Calculated properties

compound; symmetry; system; method; result; observed
half-Heusler MnPdSb; No. 216; -; CHGNet 0.3.0 (machine-learned potential); volume 20 A^3/atom; volume = 20.16 Å³/atom (diffraction)
rutile manganese(II) fluoride; -; -; PET-OMat-S (machine-learned potential); bulk modulus 81 GPa; bulk modulus = 88 GPa
B1 aluminum nitride; -; -; LAK; volume 8 A^3/atom; AlN (P63mc): volume = 10.43 Å³/atom (diffraction)
wurtzite gallium antimonide; No. 186; -3% (10-10) biaxial strain; PBEsol; "lattice parameter c 6.884 Å; density 5.812 g/cm3; ⟨d_NN⟩ 2.603 Å; shortest center-to-vertex distance in the Sb coordination polyhedron 2.603 Å; distance from Sb to its farthest first-shell neighbor 2.631 Å; relative change in the (10-10) interplanar spacing 1.969 %"; unstrained GaSb (F-43m): density = 5.6137 g/cm³ (single crystal, 298 K)